Computed values

We ran r2SCAN meta-GGA on β-Si$_{3}$N$_{4}$ (P6$_{3}$/m) and found that its ε$_{∞}$ is 4.00, its frequency of the lowest-lying optic mode at the zone centre is 185 cm-1 and its highest phonon frequency at Γ with the non-analytical term correction is 1144 cm-1. Experimentally, Si3N4 (P63/m) has an electronic permittivity of 4.
When layered perovskite Sr$_{2}$TiO$_{4}$ is calculated with r2SCAN meta-GGA, the ε$_{∞}$ is 4.55, the frequency of the lowest-lying optic mode at the zone centre is 117 cm-1, the highest phonon frequency at Γ with the non-analytical term correction is 727 cm-1, the ω$_{min}$ of the polar optical modes is 135 cm-1 and the static birefringence is 4.62. Experimentally, Sr2TiO4 (I4/mmm) has an electronic permittivity of 4.5 (powder, infrared reflectivity fit).